Task: estimate the PBE result for the (11-20) w-aluminum nitride surface (d_slab = 4.7 Å).
Answer: surface formation energy 2.29 J/m²

Task: estimate the HSE06@PBE result for a 2D sheet of SnSSe (P2/m, monoclinic) (1-layer-thick film).
Answer: VBM depth below vacuum 6.61 eV

Q: What does PBE+D3(BJ) give for a 2D sheet of ordered GaSe0.5S0.5 (R3m, rhombohedral) (N = 3 layers) (remark: doubtful)?
A: The electron affinity (EA) is 4.50 eV.

Task: estimate the LDA result for Rb2AlGaO4 (I-4m2, tetragonal) (remark: doubtful: it includes the strain energy of another functional's geometry).
Answer: mixing energy relative to RbAlO2 and RbGaO2 in the Fd-3m structure -3.585 meV per atom

Task: estimate the LDA result for Ga2AlSb3 (P3m1).
Answer: enthalpy of formation -0.12 eV per atom

Task: estimate the HSE06@PBE result for the (11-20) ordered In0.5Ga0.5P surface (P3m1, trigonal) (d_slab = 8.0 Å).
Answer: calculated band gap Eg 2.34 eV
Experimentally, bulk In0.5Ga0.5P (alloy, F-43m) has a band gap of 1.9 eV (295 K).

Task: estimate the r2SCAN result for Th5Bi3 (P63/mcm, hexagonal).
Answer: lattice constant a 9.566 angstrom and unit-cell parameter c 6.533 angstrom

Task: estimate the HSE06@PBE result for the (001) cubic sodium thioantimonate surface (d_slab = 14.2 Å).
Answer: VBM depth below vacuum 6.91 eV

Q: What does PET-OMAD-S (machine-learned potential) give for the (111) L12 PtCu3 surface (d_slab = 8.6 Å)?
A: The surface formation energy is 1.63 J/m².

Task: estimate the PBE result for ordered Zr0.5Ti0.5O2 (Pc, monoclinic).
Answer: volume 11.2 A^3/atom

Task: estimate the PBE result for TaNbAsP (Imm2, orthorhombic).
Answer: mean density of states in a window of roughly ±0.4 eV centred on EF 0.238 states/eV per atom

Q: What does MACE-MPA-0 (machine-learned potential) give for BaSrHfTiO6 (Pmmm)?
A: The enthalpy of formation is -3.38 eV per atom.

Task: estimate the r2SCAN result for a S_As center in SrCu4As2 (R-3m, rhombohedral) (7.14% S substitution).
Answer: mean density of states in a window of roughly ±0.4 eV centred on EF 0.201 states/eV per atom

Task: estimate the MACE-MPA-0 (machine-learned potential) result for CdGePAs (R3m).
Answer: bulk elastic modulus 48 GPa

Q: What does LDA give for the (010) surface of orthorhombic NiGe (Pnma) (7.0 Å film)?
A: The surface formation energy is 1.90 J/m².

Q: What does LDA give for a 2D sheet of ordered Hf0.5Zr0.5S2 (C2/m, monoclinic) (N = 2 layers)?
A: The electron affinity (EA) is 5.49 eV.

Task: estimate the PW91 result for Ag (Fm-3m).
Answer: volume 17.8 A^3/atom
In experiments on it, the volume is 16.87 Å³/atom (diffraction).

Task: estimate the LDA result for a Va_O[0] center in a sheet of PbO (lead(II) oxide) (36 atoms/cell).
Answer: VBM depth below vacuum 3.59 eV

Task: estimate the PBE+D3(BJ) result for a 2D sheet of MoSSe (Cm, monoclinic) (N = 5 layers) (remark: doubtful).
Answer: electron affinity (EA) 4.36 eV

Task: estimate the PBEsol result for Ga2Al2PN3 (Fmm2, orthorhombic).
Answer: calculated direct gap Eg,dir 1.142 eV

Task: estimate the PBEsol result for the (001) δ-hafnium nitride surface (d_slab = 9.0 Å).
Answer: mean distance to the closest neighbouring atom 2.172 angstrom, vertical distance between the film's topmost and bottommost nuclei 6.819 angstrom and minimum atomic pair distance r_min 2.097 angstrom

Q: What does PBE give for beta-InGaO3?
A: The lattice constant a is 13.20 angstrom, the cell length b is 3.265 angstrom and the unit-cell parameter c is 6.087 angstrom.

Q: What does r²SCAN+rVV10 give for C substituting for N (site 3 of 4) in Ta5NbN6 (Pmm2) (1 in 12)?
A: The mean density of states in a window of roughly ±0.4 eV centred on EF is 0.232 states/eV per atom.

Task: estimate the PBE result for a Va_Ge[0] center in ordered Sn0.5Ge0.5O2 (Cmmm, orthorhombic) (24-atom supercell, referenced to the pure elements).
Answer: formation enthalpy 11.02 eV

Task: estimate the r2SCAN result for Ti3ZrO8 (P-42m).
Answer: volume 10.2 A^3/atom

Q: What does RPBE give for the (100) surface of W4BO (I-4m2) (4.4 Å film) (remark: doubtful: it includes the strain energy of another functional's geometry)?
A: The surface formation energy is 1.76 J/m².

Task: estimate the PBEsol+D3(BJ) result for CeAl3 (Pm-3m) (remark: doubtful: it includes the strain energy of another functional's geometry).
Answer: enthalpy of formation -0.29 eV per atom

Q: What does WC give for the (010) ordered GaP0.8As0.2 surface (Cm, monoclinic) (d_slab = 7.9 Å)?
A: The electron affinity (EA) is 4.13 eV.

Task: estimate the PBEsol result for ordered Ga0.6Al0.4Sb (Cm, monoclinic).
Answer: lattice constant a 7.517 angstrom, cell length b 4.340 angstrom and unit-cell parameter c 17.88 angstrom

Task: estimate the r2SCAN result for a H_i[0] center in YSc2Al2N5 (C2/m, monoclinic) (30 atoms/cell).
Answer: highest spin moment of any atom 0.131 Bohr magnetons

Task: estimate the rev-vdW-DF2 result for the (100) surface of Pt2Mo-type VNi2 (Immm) (3.7 Å film).
Answer: mean density of states in a window of roughly ±0.2 eV centred on EF 1.542 states/eV per atom

Q: What does PBEsol give for GeSi2N4 (Pm, monoclinic)?
A: The lattice constant a is 7.760 angstrom, the cell length b is 2.968 angstrom, the unit-cell parameter c is 7.769 angstrom, the ρ_calc is 3.953 g/cm^3, the mean distance to the closest neighbouring atom is 1.755 angstrom and the β (conventional cell) is 119.8 deg.